Computed values

According to r²SCAN+rVV10, rhombohedral Ba$_7$OTe$_6$ (R$\bar{3}$, rhombohedral) has a calculated direct band gap of 2.20 eV.
According to DFT-HSE06, monoclinic Bi$_3$Sr$_8$SbTe$_2$ (Pm, monoclinic) has a calculated direct band gap of 0.72 eV and a calculated fundamental gap including spin–orbit effects of 0.28 eV.
At the DFT-HSE06 level, tetragonal AlNdSrGeO$_6$ (P4/n, tetragonal) (remark: 4f levels left out) shows a calculated direct band gap of 5.40 eV and a calculated fundamental gap including spin–orbit effects of 5.39 eV.
At the DFT-HSE06 level, beta-mercurous molybdate shows a calculated direct band gap of 2.73 eV and a calculated fundamental gap including spin–orbit effects of 2.72 eV.
At the DFT-HSE06 level, orthorhombic VTiO$_4$ (C222$_1$, orthorhombic) shows a calculated direct band gap of 2.21 eV, a ρ of 4.05 g cm⁻³ and an energy relative to the most stable decomposition products of 29 meV per atom.
According to DFT-HSE06, monoclinic Mo$_2$RbO$_4$ (P2$_1$/m, monoclinic) has a calculated direct band gap of 0.77 eV.
Experimentally, InGaO3 (β-Ga2O3 type, C2/m) has a band gap of 3.3 eV (approximate). According to DFT-HSE06, InGaO3 (R-3) has a calculated direct band gap of 3.62 eV, a calculated fundamental gap including spin–orbit effects of 3.46 eV, a ρ of 6.97 g cm⁻³ and an energy relative to the most stable decomposition products of 59 meV per atom.
At the r²SCAN+rVV10 level, Li2SnTe2 (Pnma) shows a calculated direct band gap of 1.41 eV.
According to DFT-HSE06, orthorhombic CaHfP$_2$O$_8$ (Pnma, orthorhombic) has a calculated direct band gap of 7.22 eV, a ρ of 4.40 g cm⁻³ and an energy relative to the most stable decomposition products of -2 meV per atom.
According to DFT-HSE06, trigonal VIn$_2$KN$_4$ (P3$_1$21, trigonal) has a calculated direct band gap of 2.66 eV.
At the DFT-HSE06 level, orthorhombic Ga$_2$Co$_3$WTa$_2$As (C222, orthorhombic) shows a calculated direct band gap of 1.01 eV.
At the DFT-HSE06 level, triclinic Tl$_2$TeO$_3$ (thallium tellurite) (P$\bar{1}$, triclinic) shows a calculated direct band gap of 3.27 eV and a calculated fundamental gap including spin–orbit effects of 3.02 eV.
According to r²SCAN+rVV10, monoclinic SnO$_5$Se (C2/c, monoclinic) has a calculated direct band gap of 2.62 eV.
At the DFT-HSE06 level, monoclinic PtZn$_2$O$_4$ (P2/c, monoclinic) shows a calculated direct band gap of 3.02 eV.
At the DFT-HSE06 level, K5Tl3O (Immm) shows a calculated direct band gap of 0.72 eV.
At the DFT-HSE06 level, tetragonal Al$_2$SrTe$_4$ (I422, tetragonal) shows a calculated direct band gap of 2.32 eV.
According to DFT-HSE06, orthorhombic CuYBaTe$_3$ (Cmcm, orthorhombic) has a calculated direct band gap of 1.52 eV and a calculated fundamental gap including spin–orbit effects of 0.96 eV.
According to DFT-HSE06, hexagonal ScAuO$_2$ (P6$_3$/mmc, hexagonal) has a calculated direct band gap of 3.01 eV and a calculated fundamental gap including spin–orbit effects of 2.75 eV.
At the DFT-HSE06 level, orthorhombic TiMnO$_4$ (Cmmm, orthorhombic) shows a calculated direct band gap of 1.74 eV.
According to DFT-HSE06, Bi2GeTeO8 (C2) has a calculated direct band gap of 3.80 eV and a calculated fundamental gap including spin–orbit effects of 3.40 eV.
According to DFT-HSE06, monoclinic W$_2$Rb$_3$O$_8$ (P2/c, monoclinic) has a calculated direct band gap of 2.63 eV.
When Sr3SiO (Pnma) is measured, the optical gap is 0.84 eV (from a Tauc plot for a direct gap, at room temperature, by diffuse reflectance, on a pressed powder). According to DFT-HSE06, hexagonal Sr$_3$SiO (P6$_3$/m, hexagonal) (non-spin-polarized) has a calculated direct band gap of 1.55 eV and a ρ of 3.92 g cm⁻³.
When Lu4Ba3O9 (R3) is measured, the band gap is 5.64 eV (powder, diffuse reflectance). According to DFT-HSE06, rhombohedral Lu$_4$Ba$_3$O$_9$ (R3, rhombohedral) has a calculated direct band gap of 5.00 eV and a calculated fundamental gap including spin–orbit effects of 4.96 eV.
According to DFT-HSE06, Ca3CdS4 (Pm-3m) has a calculated direct band gap of 1.48 eV.